DFT results

GGA-PBEsol predicts that Al$_2$FeLa$_3$O$_9$ [No. 65] (ε = +1.6% along [010], all other strain components zero) has a theoretical band gap of 0.00 eV.
PBEsol+SOC predicts that ordered MnGe$_{0.5}$Sn$_{0.5}$ [No. 123] (remark: not the ground state) has a net moment of 0.84 μB/atom.
HSE06+D3(BJ) gives S$_2$Se$_2$Te$_2$Zr$_3$ [No. 156] (P3m1 ordered phase, 17% dissimilar pairs) (remark: doubtful: it includes the strain energy of another functional's geometry) an energy relative to the P3m1 order with 33% unlike pairs of 3.493 meV/atom.
r²SCAN predicts that CGaW$_2$ [No. 160] has a bulk modulus of 207 GPa.
DFT-LDA predicts that S$_4$Se$_2$Sn$_2$Zr [No. 8] (ε = +2.4% along [010], all other strain components zero) has a mean electron mass of 0.79 m_e.
DFT-LDA predicts that eitelite C$_2$MgNa$_2$O$_6$ (remark: doubtful: it includes the strain energy of another functional's geometry) has an energy of formation of -2.15 eV/atom.
HSE predicts that YBr3 [Pmmn] has a volume of 39.2 Å³/atom.
PBEsol+SOC predicts that Co$_4$Ni$_3$Pd [No. 187] has a net moment of 1.12 μB/atom.
MS-PBEl gives D019 Fe$_3$Sn (remark: doubtful: it includes the strain energy of another functional's geometry) an energy of formation of -0.04 eV/atom.
PET-OMat-S (machine-learned potential) gives CuIn$_4$O$_7$ [No. 12] (under 16 GPa pressure) a volume of 11.3 Å³/atom.
MVS predicts that Ba$_5$OSSb$_2$ [No. 123] has a mean electron mass of 0.30 m_e.
G0W0+BSE gives Na4AlGa3O8 [P1] (on the lattice of Cu4AlGa3O8) a refractive index at 589 nm with excitons of 1.683.
EV93 predicts that AlO$_8$TlW$_2$ [No. 164] has an extinction coefficient at 193 nm of 0.929, a long-wavelength refractive index (mean over directions) of 1.731 and a birefringence (extraordinary less ordinary index) of -0.028.
GGA-PBEsol predicts that Al$_2$CrFe$_5$ [No. 139] (ε = +2.4% along [001], all other strain components zero) has a net moment of 0.52 μB/atom.
GGA-PBEsol predicts that AlCo$_3$Mn$_2$ [No. 164] has a net moment of 1.33 μB/atom.
GAM predicts that PSiTi [No. 129] has a lowest optical phonon at the zone centre (negative if imaginary) of 81.33 cm⁻¹.
r2SCAN+rVV10 gives CaCl$_4$Sn [No. 12] (ε$_{biax}$ = +2.4% in the (100) plane) an energy relative to the unstrained cell of 4.515 meV/atom and a mean in-plane stress, positive in tension of 1.129 GPa.
vdW-DF3-opt1 predicts that CoMoNb [No. 10] has a density of states within about 0.4 eV of the Fermi level of 1.068 states/eV per atom.
MN12-SX predicts that CaPb2Te3 [C2/m] has a theoretical band gap of 2.06 eV.
DFT-LDA predicts that Co$_2$Ni$_2$PdPt$_5$ [No. 10] has a net moment of 0.68 μB/atom.
HSE predicts that AlFe$_2$Nb [No. 123] has an energy of formation of 0.19 eV/atom.
MACE-MPA-0 (machine-learned potential) gives Cu$_6$Sn [No. 166] a volume of 13.5 Å³/atom.
EAM (force field) gives CuNiTi$_4$ [No. 123] (remark: doubtful: it relaxed to a cell whose proportions differ from the given one's by over 8%) a lowest optical phonon at the zone centre (negative if imaginary) of 114.3 cm⁻¹.
r²SCAN gives Al$_5$As$_3$N$_2$ [No. 160] (using the Ga$_5$N$_2$As$_3$ cell parameters) a mean distance to the nearest neighbour of 2.154 Å and a mean distance from the Al site to its first shell of neighbours of 2.275 Å.
MACE-MPA-0 (machine-learned potential) gives CuLuP$_2$ [No. 129] a volume of 16.1 Å³/atom.
WC gives HfN$_3$TaV [No. 156] a theoretical band gap of 0.00 eV.
When Pb3GeO5 (P21) is measured, the volume is 16.69 Å³/atom (diffraction). AM05 gives Pb3GeO5 [P-43m] a volume of 17.2 Å³/atom.
DFT-LDA gives Au$_5$MnSb [No. 123] an elastic constant C13 of 118.0 GPa, an elastic constant C33 of 163.2 GPa, an elastic constant C44 of 33.88 GPa, a largest spin moment on one atom of 4.012 μB, a magnetocrystalline anisotropy (positive for an easy axis) of -0.150 meV/atom and a magnetocrystalline anisotropy per volume (positive for an easy axis) of -1.311 MJ/m³.
PET-OMat-S (machine-learned potential) predicts that Ga$_4$Hg$_3$Sr$_2$Zn [No. 115] has an energy of formation of -0.32 eV/atom.
PBEsol+D3 gives C$_{14}$F$_8$S$_2$ [No. 14] a theoretical smallest direct gap of 2.796 eV.
GGA-PBEsol predicts that Hf4InC2Bi [P-6m2] has an energy of formation of -0.73 eV/atom.
In the lab, NiTa2O6 (P42/mnm) shows a volume of 11.33 Å³/atom (diffraction). MACE-MPA-0 (machine-learned potential) gives NiTa2O6 [P42/mnm] a volume of 11.7 Å³/atom.